Computed values

HSE06 hybrid DFT run on TiV2SiC4 [P3m1] (remark: without LO-TO splitting) finished: highest zone-center phonon frequency = 811 cm-1
rVV10 run on Zr2WS6 [C2/m] (remark: doubtful: the cells may be in different spin or electronic states, so their differences needn't come from the stated change; without LO-TO splitting) finished: highest zone-center phonon frequency = 340 cm-1
DFT (PBEsol) run on Ti3MoRu2 [P4/mmm, tetragonal] (remark: without LO-TO splitting) finished: highest zone-center phonon frequency = 348 cm-1
DFT (PBEsol) run on MgHgSe2 [C2/m, monoclinic] (remark: without LO-TO splitting) finished: highest zone-center phonon frequency = 254 cm-1
MACE-MPA-0 (machine-learned potential) run on ScYInGa [P4mm] (remark: without LO-TO splitting) finished: highest zone-center phonon frequency = 169 cm-1
DFT (PBEsol) run on orthorhombic Cu2GeSe3 [Imm2], +1% biaxial strain in the (010) plane (remark: without LO-TO splitting) finished: highest zone-center phonon frequency = 261 cm-1
DFT (PBEsol) run on Sr2ZnGa3Al4 [P-4m2, tetragonal] (remark: without LO-TO splitting) finished: highest zone-center phonon frequency = 319 cm-1
r2SCAN meta-GGA run on KLa2RuO6 [C2/m, monoclinic] (remark: not the ground state; without LO-TO splitting) finished: highest zone-center phonon frequency = 687 cm-1
r2SCAN meta-GGA run on Li3AsSe3S [Cm, monoclinic] (remark: without LO-TO splitting) finished: highest zone-center phonon frequency = 400 cm-1
SG4 run on La3Al2 [Immm, orthorhombic] (remark: without LO-TO splitting) finished: highest zone-center phonon frequency = 310 cm-1
r²SCAN+D3(BJ) run on elemental selenium [Cmcm, orthorhombic] (remark: without LO-TO splitting) finished: highest zone-center phonon frequency = 392 cm-1; vs experimental value: Se (P3221): highest zone-centre phonon = 237 cm⁻¹ (Raman-active A1 mode)
r2SCAN meta-GGA run on rock-salt CaO [Fm-3m], -1.6% uniaxial strain along [110] (remark: without LO-TO splitting) finished: highest zone-center phonon frequency = 299 cm-1; vs experimental value: unstrained CaO (Fm-3m): highest zone-centre phonon = 295 cm⁻¹ (infrared dielectric response)